Simulation summary

Formula; Space group; Case; Method; Remark; Result; experiment
SrCa3Au4As4; C2/m; -; DFT (LDA); doubtful: it includes the strain energy of another functional's geometry; energy of mixing from SrAuAs and CaAuAs in the P63/mmc structure 3.823 meV/atom; -
PdSiGe; #31; -; DFT-PBEsol; -; bulk modulus 129 GPa; -
Al4CO4; #36; -; rMS-RPBEl; -; volume 13 Å³/atom; volume = 12.46 Å³/atom (diffraction)
TaTi2C3; P-6m2; -; WC; doubtful: it includes the strain energy of another functional's geometry; formation energy -0.3 eV/atom; -
WFe4; #139; -; HISS; doubtful: it relaxed to a cell whose proportions differ from the given one's by over 8%; "density of states within about 0.2 eV of the Fermi level 0.327 states/eV per atom; spin polarisation near the Fermi level 2.79 %; largest spin moment on one atom 3.179 μB"; -
TiTaO4; #109; -; AM05; -; net magnetic moment 0.2 μB/atom; -
ScTl2InCl6; R3; -3% uniaxial strain along [1-100]; DFT-PBEsol; without LO-TO splitting; highest zone-center phonon frequency 270 cm-1; -
PdAuNi2Sn8; #139; -; DFT-PBEsol; -; volume 22 Å³/atom; -
ScZrRuPt; #216; under biaxial strain of +1% in the (001) plane; DFT-PBEsol; doubtful; energy relative to the unstrained cell -0.382 meV/atom; -
Sr2Ir; #225; -; DFT-PBEsol; without LO-TO splitting; highest zone-center phonon frequency 135 cm-1; -
Al3PAs2; #119; under biaxial strain of -2% in the (001) plane; DFT-PBEsol; -; "energy relative to the unstrained cell 6.617 meV/atom; mean in-plane stress, positive in tension -2.442 GPa"; -
NaAlSi; #129; -; WC; -; density of states within about 0.2 eV of the Fermi level 0.157 states/eV per atom; -
CdHg2Zn2Se5; #160; -; MS-PBEl; -; volume 27 Å³/atom; -
K4H2ClBr; P2/m; -; DFT-PBEsol; -; elastic Debye temperature 224.9 K; -
D0c Pt3Al; -; -; LAK; -; volume 15 Å³/atom; -
Ca3Ag2Zn; #65; -; PET-MAD-S 1.6 (machine-learned potential); -; lowest optical phonon at the zone centre (negative if imaginary) 40.93 cm⁻¹; -
BaLaSn2O6; #225; -; SevenNet-l3i5 (machine-learned potential); -; lowest optical phonon at the zone centre (negative if imaginary) -197.3 cm⁻¹; -
zincblende BeS; #216; under biaxial strain of -2% in the (111) plane; DFT-HSE06; -; theoretical band gap 4.0 eV; unstrained BeS (F-43m): band gap = 5.5 eV
InAl3As2Sb2; R3m; -; PET-OMAD-S (machine-learned potential); without LO-TO splitting; highest zone-center phonon frequency 348 cm-1; -
MoN; #189; -; DFT-r2SCAN; -; resistivity times mean free path, ρλ (along c) 7.866 10⁻¹⁶ Ω m²; -
Sn3Pb3Si4Ge2; Cm; -; DFT (LDA); -; volume 27 Å³/atom; -
CsCl-type CoSi; -; uniaxial [001] strain of +1%; HSE12s; -; theoretical band gap 0.0 eV; -
Zn2Si; #225; -; WC; -; formation energy 0.2 eV/atom; -
RhRu; #221; -; rVV10; doubtful; volume 15 Å³/atom; -